First-principles data

crystal, space group, system, theory, remark, result, measured
Pb₃Sn₂S₃Se₂, "Cm, no. 8", -, GGA-PBEsol, -, volume 25.9 Å3/atom, -
Cu₂Sn₃, -, "thin (0001)-oriented layer, about 8 Å thick, with Ag for the outermost Cu", OFR2, -, work function φ 3.82 eV, -
WMoIrAg, "Pmm2, no. 25", -, MACE-MPA-0 (machine-learned potential), -, Voigt–Reuss–Hill shear modulus 72.27 GPa; modulus of elasticity (Hill average) 195.1 GPa; ν_VRH 0.350; longitudinal wave velocity of the polycrystalline aggregate 4.523 km s⁻¹; transverse elastic wave velocity in the polycrystal 2.173 km s⁻¹; θ_D^el 290.3 K, -
Pt₇Ag₄, "C2/m, no. 12", -, GGA-PBEsol, -, softest optical mode frequency at q = 0 (negative if unstable) 56.45 cm⁻¹, -
TiCo₆Al₅, "Cmmm, no. 65", "(010) surface, 6.0 Å film", DFT-LDA, -, electronic DOS in a window of about ±0.2 eV centered on the Fermi energy 0.891 states/eV per atom, -
CaZnAsH, R-3m, "neutral Ca interstitial, 56-atom cell", r2SCAN+D3(BJ), doubtful, net spin magnetisation per cell 0.486 μ_B; maximum local spin moment 0.018 μ_B, -
InAlSe₃, "Cmc2₁, no. 36", "neutral In-on-Al antisite defect (In_{Al}), 30-atom cell, from the pure elements", r2SCAN+D3(BJ), -, formation energy E_f 0.86 eV, -
NiSeS, P213, -, r2SCAN meta-GGA, -, a-axis lattice constant 5.764 Å; mass per unit volume 5.886 g/cm³; mean nearest-neighbour distance 2.296 Å; separation of the closest pair of atoms 2.262 Å, -
molybdenum triiodide (MoI₃), "Pmmn, no. 59", "neutral I monovacancy (V_{I}) (site 3 of 4), 32-atom cell", r2SCAN+rVV10, -, calculated largest gap near E_F 0.787 eV; calculated energy separation between the highest filled and lowest empty states 0.787 eV, -
Ga4BNP4, Cm, "(010) surface, 3.6 Å film", r2SCAN meta-GGA, -, surface energy 0.50 J m-2, -
WTiC₂, "Pmm2, no. 25", "Ta-on-Ti substitution (Ta_{Ti}), 1 in 8", HSE06 hybrid DFT, -, electronic DOS in a window of about ±0.4 eV centered on the Fermi energy 0.411 states/eV per atom, -
HfZr₃S₈, "P2/m, no. 10", -, MACE-MPA-0+D3(BJ) (machine-learned potential), -, volume 21.9 Å3/atom, -
Hf2Ge, P-62m, "neutral Ge vacancy (site 2 of 2), 27-atom cell", HSE06 hybrid DFT, -, electronic DOS in a window of about ±0.4 eV centered on the Fermi energy 0.418 states/eV per atom, -
Zr₃Ni, "Cmcm, no. 63", "(110) surface, 12.3 Å film", SevenNet-0 (machine-learned potential), -, surface energy 1.84 J m-2, -
cobalt phosphoselenide (CoPSe), "P2₁/c, no. 14", "(100) surface, 16.6 Å film", DFT-LDA, -, ionisation energy 5.18 eV, -
sodium hexachloropalladate(IV) (Na₂PdCl₆), "R3̄, no. 148", "freestanding sheet, 4 layers", rSCAN, -, CBM depth below vacuum 6.20 eV, -
W₂Ru₂Cu₃Ni, "Fmmm, no. 69", -, r2SCAN meta-GGA, -, a-axis lattice constant 7.127 Å; lattice parameter b 7.343 Å; length of lattice vector c 7.952 Å; mass per unit volume 13.07 g/cm³; mean nearest-neighbour distance 2.558 Å; average distance from Ru to its 12 nearest neighbors 2.645 Å, -
BiNbO4, I41/a, "neutral O vacancy, 24-atom cell, from the pure elements", r2SCAN meta-GGA, -, formation energy E_f 5.08 eV, -
BaMnN3, Cmcm, -, MACE-MPA-0 (machine-learned potential), -, formation energy -0.58 eV atom⁻¹, -
SrZn2F6, P-31m, "neutral F vacancy, 27-atom cell", GGA-PBEsol, -, net spin magnetisation per cell 1 μ_B; maximum local spin moment 0.082 μ_B, -
LiDySe₂, "R3̄m, no. 166", -, EV93, -, calculated band gap E_g 0.00 eV, -
ZrRhCuSi₂, "I4̄m2, no. 119", "Au-on-Cu substitution (Au_{Cu}), 1 in 5", HSEsol, -, electronic DOS in a window of about ±0.4 eV centered on the Fermi energy 0.338 states/eV per atom, -
IrPtGe, "F4̄3m, no. 216", -, HSE06 hybrid DFT, -, electronic DOS in a window of about ±0.4 eV centered on the Fermi energy 0.271 states/eV per atom, -
ScPdSi, P-6m2, "(11-20) surface, 4.2 Å film", HSE06 hybrid DFT, -, calculated band gap E_g 0.00 eV, "bulk ScPdSi (Pnma): band gap 0 eV (a metal, no gap)"